Computed values

GLLB-SC run on trigonal In2Ga6Se5S3 [P3m1], (0001) plane strained biaxially by -0.75% finished: theoretical minimum direct band gap = 1.657 eV
DFT-LDA run on rhombohedral InAlO3 [R3c], (0001) plane strained biaxially by -1% finished: theoretical minimum direct band gap = 2.530 eV
HSE03 run on SiGe7 [P-43m] finished: theoretical minimum direct band gap = 0.719 eV
PBE+rVV10L run on orthorhombic P2Se5 [Fdd2], (100) plane strained biaxially by -2.4% finished: theoretical minimum direct band gap = 0.519 eV
hybrid DFT (HSE06) run on SnSe, nanosheet, isotropic in-plane strain of +1.5% finished: theoretical minimum direct band gap = 1.292 eV
DFT (PBEsol) run on Cu2Se [Pn-3m] finished: theoretical minimum direct band gap = 1.651 eV; vs experimental value: Cu2Se (α, Fm-3m): band gap 1.25 eV
DFT (PBEsol) run on orthorhombic SiO2 [Ama2], (100) plane strained biaxially by -2% finished: theoretical minimum direct band gap = 5.728 eV; vs experimental value: unstrained SiO2 (P42/mnm): optical gap 8.75 eV (single crystal, 290 K, optical absorption threshold)
PBE0@PBE run on Au2WS4 [P-42m] finished: theoretical minimum direct band gap = 2.367 eV
HSE06@PBE run on orthorhombic AgInClBr [Amm2], uniaxial strain ∥ [100]: -1% finished: theoretical minimum direct band gap = 2.698 eV
hybrid DFT (HSE06) run on tetragonal Pb2ScTaO6 [P4/mmm], at p = 2 GPa finished: theoretical minimum direct band gap = 3.137 eV
GLLB-SC run on trigonal Ge2Sb2Te5, fixed Ge2Bi2Te5 cell finished: theoretical minimum direct band gap = 0.946 eV; vs experimental value: unstrained Ge2Sb2Te5 (hexagonal, P-3m1): optical gap 0.5 eV
HSE06@PBE run on In3Ga5Se8, nanosheet, isotropic in-plane strain of -2% finished: theoretical minimum direct band gap = 3.085 eV